Computed values

Q: What does PBEsol give for the (010) facet of MgBi₂O₄ in C2/m, No. 12 (8.4 Å film)?
A: The calculated minimum direct band gap is 2.176 eV.

Q: What does HSE06 give for a sheet of Sn2PtSe6 in P-31m (2 layers)?
A: The calculated minimum direct band gap is 1.946 eV.

Task: estimate the HISS result for Pb₃SnSe₄ in P4/mmm, No. 123.
Answer: calculated minimum direct band gap 0.324 eV

Task: estimate the LDA result for the (110) facet of Cu₂HgGeS₂Te₂ in Fmm2, No. 42 (11.6 Å film).
Answer: calculated minimum direct band gap 0.787 eV

Q: What does HSE06 give for the (010) surface of CsK2Cl3 in Immm (9.8 Å film)?
A: The calculated minimum direct band gap is 5.963 eV.

Q: What does HSE06 give for the (112̄0) facet of KBaSb in P6₃/mmc, No. 194 (8.9 Å film)?
A: The calculated minimum direct band gap is 0.602 eV.

Q: What does HSE06 give for the (100) surface of Sc2InN3 in P4/nmm (8.0 Å film)?
A: The calculated minimum direct band gap is 0.390 eV.

Task: estimate the HISS result for ordered Sr₀.₅Ca₀.₅AgAs in P3̄m1, No. 164.
Answer: calculated minimum direct band gap 0.707 eV and directionally averaged hole effective mass (harmonic mean) 0.095 m_e

Task: estimate the PBEsol result for the (112̄0) facet of MgHgBeS₃ in P3m1, No. 156 (7.7 Å film).
Answer: calculated minimum direct band gap 1.965 eV

Task: estimate the HSE06 result for the (100) facet of KAlTi₂O₆ in C2/c, No. 15 (8.4 Å film).
Answer: calculated minimum direct band gap 2.416 eV

Q: What does HSE06 give for YTOS in I4/mmm, No. 139?
A: The calculated minimum direct band gap is 1.977 eV.
When it is measured, the band gap is 1.9 eV (Ruddlesden-Popper type layered perovskite, tetragonal, powder, UV-vis diffuse reflectance spectroscopy).

Task: estimate the HSE06 result for the (100) facet of KCaAs in P4/nmm, No. 129 (10.1 Å film).
Answer: calculated minimum direct band gap 1.661 eV

Q: What does HSE06+D3 give for a sheet of SrCdAsI in R3̄m, No. 166 (1 layer)?
A: The calculated minimum direct band gap is 1.449 eV.

Q: What does N12 give for the (100) facet of ordered Ba₀.₅Ca₀.₅Te₂ in P4/nbm, No. 125 (13.8 Å film)?
A: The calculated minimum direct band gap is 1.050 eV.

Q: What does HSE06 give for the (11-20) surface of CdZn3Te4 in R3m (6.5 Å film)?
A: The calculated minimum direct band gap is 2.515 eV.

Q: What does HLE17 give for the (101̄1) facet of InSnBr₃ in R3̄, No. 148 (12.8 Å film)?
A: The calculated minimum direct band gap is 2.689 eV.

Q: What does HISS give for ordered Cd₀.₅Zn₀.₅S₀.₇₅Se₀.₂₅ in R3m, No. 160?
A: The calculated minimum direct band gap is 2.616 eV and the directionally averaged hole effective mass (harmonic mean) is 0.409 m_e.

Task: estimate the HSE06 result for the (100) facet of Cs₂VOF₅ in I4mm, No. 107 (9.3 Å film).
Answer: calculated minimum direct band gap 4.579 eV

Task: estimate the HSE06 result for a (110) film of ordered Mg₀.₅Zn₀.₅Te (about 11 Å thick, with S for the outermost Te).
Answer: calculated minimum direct band gap 2.410 eV

Task: estimate the HISS result for the (101) facet of La₂Pd₂O₅ in P4₂/m, No. 84 (8.5 Å film).
Answer: calculated minimum direct band gap 2.787 eV

Task: estimate the HISS result for the (101̄0) facet of PbSnPo₂ in R3̄m, No. 166 (8.0 Å film).
Answer: calculated minimum direct band gap 0.967 eV

Task: estimate the HSE12s result for the (010) facet of In₂B₂PAs₃ in Cm, No. 8 (9.3 Å film).
Answer: calculated minimum direct band gap 1.025 eV

Task: estimate the HSE06 result for the (112̄0) facet of SrMg₂F₆ in P3̄1m, No. 162 (10.5 Å film).
Answer: calculated minimum direct band gap 8.200 eV

Task: estimate the r2SCAN result for PbSnSTe in Cm, No. 8.
Answer: calculated minimum direct band gap 0.713 eV

Task: estimate the HSE06 result for the (100) surface of MgCu2GeSe4 in I-42m (11.4 Å film).
Answer: calculated minimum direct band gap 1.551 eV

Task: estimate the HISS result for HfZr2TiS8 in Pm.
Answer: calculated minimum direct band gap 1.988 eV and directionally averaged hole effective mass (harmonic mean) 0.465 m_e

Q: What does HSE06 give for the (112̄0) facet of wurtsalt ZnZrN₂ in P3m1, No. 156 (8.2 Å film)?
A: The calculated minimum direct band gap is 3.208 eV.

Task: estimate the HSE06 result for the (010) facet of SrO₃ in Aea2, No. 41 (12.9 Å film).
Answer: calculated minimum direct band gap 4.432 eV

Q: What does GW (G0W0@r2SCAN) give for the (100) facet of CsHSe in P2₁/m, No. 11 (9.5 Å film) (remark: doubtful)?
A: The calculated minimum direct band gap is 5.403 eV.

Q: What does HISS give for the (112̄0) facet of strontium hexafluorotitanate in R3̄m, No. 166 (10.7 Å film)?
A: The calculated minimum direct band gap is 7.537 eV.

Q: What does HSE06 give for the (010) facet of Bi₃InS₆ in P2₁/m, No. 11 (4.0 Å film)?
A: The calculated minimum direct band gap is 2.189 eV.

Q: What does HISS give for Cs₃K₂AuAs₂ in R3̄m, No. 166?
A: The calculated minimum direct band gap is 2.170 eV.